## YNbF6 (C2/m, no. 12)
DFT-r2SCAN results
volume: 15 Å³/atom

## MnFe2In3O9 (Cmcm, no. 63)
r2SCAN+U results
net magnetic moment: 0.3 μB/atom

## SrV2O5 (C2/c, no. 15)
r2SCAN+U results
density: 4.29 g/cm³
energy above competing phases: 12 meV/atom

## Zr2IrSn (P-1, no. 2)
DFT-r2SCAN results
formation energy: -0.8 eV/atom

## MgAl10O16(NO2)6(NO3)6 (C2/m), no spin
r2SCAN+rVV10 results
density: 2.62 g/cm³
cohesive energy: 4.67 eV/atom

## MnS2 (P42/nmc)
r2SCAN+rVV10 results
volume: 21 Å³/atom
observed: MnS2 (Pa-3): volume = 18.76 Å³/atom (diffraction)

## Sn2Nb2O5 (P21/c, no. 14)
r2SCAN+rVV10 results
volume: 15 Å³/atom

## Ti2MoFe6 (P63/mmc, no. 194)
DFT-r2SCAN results
largest atomic moment: 2.64 μB
magnetisation: 1.25 T
size of the spin polarisation at Fermi level: 23 %

## TiZnSn6 (Fm-3m, no. 225)
DFT-r2SCAN results
formation energy: 0.2 eV/atom

## VHBr (Pmmn)
r2SCAN+rVV10 results
largest atomic moment: 1.73 μB
magnetisation: 0.00 T
lead of parallel spins over the best other order: -271 meV per magnetic atom

## MgTa2N4 (P212121, no. 19)
DFT-r2SCAN results
density: 8.57 g/cm³
energy above competing phases: 26 meV/atom
cohesive energy: 6.52 eV/atom

## ReFeNi2 (Pmma)
DFT-r2SCAN results
largest atomic moment: 3.15 μB
magnetisation: 0.59 T
size of the spin polarisation at Fermi level: 18 %
lead of parallel spins over the best other order: -35 meV per magnetic atom

## U2IrZn3 (R-3m, no. 166)
DFT-r2SCAN results
largest atomic moment: 2.33 μB
magnetisation: 0.00 T
size of the spin polarisation at Fermi level: 0.00 %
lead of parallel spins over the best other order: -54 meV per magnetic atom

## NiSi(BO3)2 (R-3, no. 148)
DFT-HSE06 results
remark: the magnetic order is undecided
largest atomic moment: 1.75 μB
magnetisation: 0.29 T
lead of parallel spins over the best other order: 0.0 meV per magnetic atom

## Pr2Cd3Sb4 (P63mc, no. 186)
r2SCAN+rVV10 results
density: 6.55 g/cm³
energy above competing phases: 23 meV/atom
states at Fermi level: 0.14 per eV per atom

## Fe2Al9 (P21/c), double counting: fixed, bands: pbesol, kelvin: 600
PBEsol+DMFT at 600 K with a fixed double counting results
magnetic ions' share of the states at the poorer edge of the gap by DMFT, taken as 0 if there is no gap or a wide band sets it: 0.00 %

## AlPO4 (aluminum orthophosphate) (P-1, no. 2)
DFT-r2SCAN results
shear modulus: 34 GPa
Young's modulus: 76 GPa
observed: AlPO4 (berlinite, P3121): shear modulus = 33 GPa (single crystal, 298 K, isotropic average)

## K3VO4 (I-42m)
DFT-r2SCAN results
computed band gap: 4.2 eV

## La3Si3Sb (Immm)
DFT-r2SCAN results
volume: 28 Å³/atom

## Sr3Cu4Tc2O9 (Cmme)
r2SCAN+U results
net magnetic moment: 0.0 μB/atom

## Ir5Bi (P-3, no. 147)
DFT-r2SCAN results
volume: 18 Å³/atom

## LaNdCo2(0001) surface (R3m, no. 160)
DFT-r2SCAN results
surface energy: 0.5 J/m2

## AlMo3O6 (P63/m, no. 176)
DFT-r2SCAN results
formation energy: -1.9 eV/atom

## W6Co6Si (R-3m, no. 166)
DFT-r2SCAN results
net magnetic moment: 0.0 μB/atom

## Ti4Mn4H (I4/mmm, no. 139)
DFT-r2SCAN results
bulk modulus: 55 GPa

## MgRu2O8 (P1)
r2SCAN+rVV10 results
volume: 16 Å³/atom

## Co2VO5 (C2/m, no. 12)
r2SCAN+U results
formation energy: -1.7 eV/atom

## Sr2MoOS3 (Cmcm, no. 63)
DFT-r2SCAN results
largest atomic moment: 0.83 μB
magnetisation: 0.00 T
lead of parallel spins over the best other order: -81.7 meV per magnetic atom

## Ni2FeRuO6 (R3), (0001) surface
r2SCAN+U results
remark: may be polar
surface energy: 1.3 J/m2

## AlBO3 (aluminium orthoborate) (C2/c, no. 15)
DFT-HSE06 results
computed band gap: 8.6 eV

## HgNiSe2 (I4/mcm, no. 140)
r2SCAN+rVV10 results
formation energy: -0.1 eV/atom

## In2VTe4 (P-3m1, no. 164)
r2SCAN+rVV10 results
shear modulus: 15 GPa
Young's modulus: 39 GPa